Calculated properties

In5Al3P8 (R3m), neutral In vacancy (site 1 of 5), 48-atom cell
functional: GGA-PBEsol
remark: doubtful: the moment doesn't fit the electron count, so bands are partly filled on this k-mesh
total spin magnetic moment of the cell: 0.556 μ_B
largest local magnetic moment (spin contribution): 0.082 μ_B

Nowotny–Juza lithium zinc arsenide
functional: PET-OMAD-S (machine-learned potential)
Voigt–Reuss–Hill shear modulus: 41.41 GPa
polycrystalline Young's modulus (Hill): 100.2 GPa
stiffness matrix element C11: 103.2 GPa
stiffness matrix element C12: 34.68 GPa
stiffness matrix element C44: 46.98 GPa
Voigt-Reuss-Hill Poisson ratio ν_VRH: 0.210

HfTi2N3(001) (Immm), 18.3 Å thick layer
functional: GGA-PBEsol
⟨dNN⟩: 2.107 Å
z_max − z_min of the slab's atomic positions: 16.73 Å
minimum nearest-neighbour distance: 2.006 Å

LuRu3B2 (P6/mmm)
functional: GGA-PBEsol
mean atomic volume: 13 A^3/atom
experiment: volume 12.88 Å³/atom (diffraction)

MgCdZn2Te4(010) (Cm), 4.4 Å thick layer
functional: DFT-LDA
calculated Eg^dir: 2.477 eV

beta-indium(II) selenide (P6_3/mmc), P_Se center, 1 of 16 replaced
functional: B3LYP
remark: doubtful
total spin magnetic moment of the cell: 0.500 μ_B
largest local magnetic moment (spin contribution): 0.143 μ_B

Ga2NAs (R3m)
functional: GGA-PBEsol
D(E) averaged from about 0.4 eV below to about 0.4 eV above EF: 0.198 states/eV per atom

ScCu2PS2 (I4/mmm), (100) surface, 7.3 Å film
functional: GGA-PBEsol
D(E) averaged from about 0.2 eV below to about 0.2 eV above EF: 0.741 states/eV per atom

SrBiO2Cl (Cmcm), Se_Cl center, 25% Se doping
functional: r²SCAN
total spin magnetic moment of the cell: 1 μ_B
largest local magnetic moment (spin contribution): 0.429 μ_B

PtNiSi2 (Pmn2_1), Pd_Ni center, 25% Pd-doped, at a (010) biaxial strain of -3.6% (ordered structure's axes)
functional: GGA-PBE
D(E) averaged from about 0.4 eV below to about 0.4 eV above EF: 0.277 states/eV per atom

Bi2Se3 (Pnma), (010) surface, 4.1 Å film
functional: DFT-LDA
CBM depth below vacuum: 4.6 eV

Ga2AlP2As (P3m1), Te_As center, 1 of 4 replaced
functional: PBE+D3(BJ)
calculated largest gap near EF: 1.227 eV
calculated energy gap between occupied and unoccupied states: 0.000 eV

chalcopyrite cadmium tin diarsenide (I-42d), As_Sn (q = 0) center, 32-atom simulation cell
functional: r²SCAN
average outward displacement of the defect's nearest neighbors: -0.081 Å
maximum change in position of a host atom: 0.085 Å

2H-germanium carbide
functional: GGA-PBEsol
mean atomic volume: 12 A^3/atom

strontium magnesium tetrafluoride (SrMgF4) (P4/mmm)
functional: PBE0
calculated band gap: 8.5 eV

LiRh(11-20) (P-6m2), 7.9 Å thick layer
functional: GGA-PBE
remark: doubtful: it includes the strain energy of another functional's geometry
γ_surf: 1.5 J m⁻²